We ran PET-OMAD-S (machine-learned potential) on GaAl₂NSb₂ (Imm2) and found that its lowest optical phonon at the zone centre (negative if imaginary) is 60.19 cm⁻¹.
When NbZrAlN3 (I4mm) is calculated with DFT-PBE, the density of states within about 0.4 eV of the Fermi level is 0.282 states/eV per atom.
When ordered SnS₀.₅Se₁.₅ (P3̄m1) is calculated with HSE06@PBE, the calculated smallest direct gap is 1.461 eV.
When W₂MoSi₆ (C222) is calculated with r2SCAN+rVV10, the formation energy is -0.3 eV/atom.
We ran DFT (r2SCAN) on HfZr₂GeO₈ (C222) and found that its density is 5.879 g/cm³, its mean distance to the nearest neighbour is 1.976 Å, its lattice constant a is 5.522 Å, its lattice constant b is 10.38 Å, its lattice constant c is 5.534 Å and its mean distance from the Ge site to its 6 nearest neighbours is 1.927 Å.
We ran DFT-PBE on tetragonal molybdenum dioxide (5 GPa, starting symmetry Pnnm) and found that its volume is 11 Å³/atom. In the lab, MoO2 (P42/mnm) at ambient pressure shows a volume of 11.02 Å³/atom (diffraction).
We ran optB88-vdW on niobium arsenide (P6̄m2) and found that its density of states within about 0.2 eV of the Fermi level is 0.236 states/eV per atom.
We ran DFT-PBEsol on BaPdS2 (Imma) and found that its volume is 22 Å³/atom.
We ran MACE-MPA-0 (machine-learned potential) on Mg₂Pb₃As₃ (P4mm) (remark: without LO-TO splitting) and found that its highest zone-center phonon frequency is 212 cm-1.
We ran HSE06@PBE on 2H-tungsten diselenide (P6₃/mmc) ((0001) biaxial strain, ε = -0.5%) and found that its calculated band gap is 1.3 eV. Experiment gives WSe2 (P63/mmc) a band gap of 1.2 eV (n-type).
When W2S3Se (P-6m2) (P-6m2 order with 15% unlike pairs) is calculated with GFN1-xTB (tight binding) (remark: doubtful: it relaxed to a cell whose proportions differ from the given one's by over 8%), the energy relative to the P3m1 order is -6.550 meV/atom.
When a sheet of In4Te2SeS (+1.5% uniaxial strain along a shortest lattice vector, other dimensions held) is calculated with DFT-PBE (remark: doubtful), the ionization energy is 5.4 eV.
We ran DFT-PBE on ordered GaP₀.₅As₀.₂₅Sb₀.₂₅ (Amm2) and found that its density is 4.702 g/cm³, its mean distance to the nearest neighbour is 2.449 Å, its lattice constant a is 4.057 Å, its lattice constant b is 8.126 Å, its lattice constant c is 11.52 Å and its mean distance from the Ga site to its 4 nearest neighbours is 2.491 Å.
When MgZnO2 (P-4m2) (+1.5% shear strain between [100] and [001]) is calculated with GW (G0W0 from PBE), the calculated smallest direct gap is 3.579 eV. Experiment gives MgZnO2 (alloy, P63mc) a band gap of 4.5 eV (film).
We ran DFT-PBE on calcite-type magnesium carbonate ((0001) biaxial strain, ε = +2%) (remark: without LO-TO splitting) and found that its highest zone-center phonon frequency is 1397 cm-1. Measurements on unstrained MgCO3 (R-3c) find a highest zone-centre phonon of 1446 cm⁻¹ (single crystal, Raman).
When ordered CdS₀.₈Se₀.₂ (R3m) is calculated with DFT (r2SCAN), the mean electron effective mass is 0.13 m_e.
We ran DFT-PBE on ordered GeS₀.₃₇₅Se₀.₆₂₅ (C2/m) and found that its formation energy is -0.2 eV/atom.
We ran DFT (r2SCAN) on TiSi₂O₆ (C222) and found that its calculated smallest direct gap is 4.736 eV.
When In2GaAl2P5 (Cm) is calculated with PET-OMAD-S (machine-learned potential), the bulk modulus is 74 GPa.
We ran optB88-vdW on NbWS₃Se (P3m1) ((0001) biaxial strain, ε = -0.8%) and found that its density of states within about 0.2 eV of the Fermi level is 0.450 states/eV per atom.
When RuCuAl (F-43m) is calculated with DFT-PBEsol, the volume is 15 Å³/atom.
When ordered CdSe₀.₂₅Te₀.₇₅ (P3m1) (ε_biax = +2% in the (0001) plane, all other strains zero) is calculated with PW91, the hole mass (harmonic mean over directions) is 0.123 m_e.
When AgNaCl₂ (R3̄m) is calculated with DFT-PBE (remark: doubtful: it includes the strain energy of another functional's geometry), the formation energy is -1.1 eV/atom.
When Nb6CN2 (P-3m1) (-3% biaxial strain in the (0001) plane) is calculated with DFT (r2SCAN), the volume is 13 Å³/atom.